Calculated properties

DFT-HSE06 predicts that Pb2SSe (I41/amd) has a computed band gap of 0.80 eV. Experimentally, PbS0.5Se0.5 (alloy, Fm-3m) has a band gap of 0.33 eV (300 K).

HISS gives a (001) slab of AgRbS3 (C2/c, No. 15) (7.0 Å film) a computed band gap of 3.22 eV.

WC predicts that a (001) thin film of V2W5 (about 14 Å thick ({310} on the underlying cubic axes), with Cr for the outermost W) (remark: doubtful) has a computed band gap of 0.00 eV.

BLYP gives a (10-10) film of Mn2Ge (about 14 Å thick, with Ti for the outermost Mn) a computed band gap of 0.00 eV.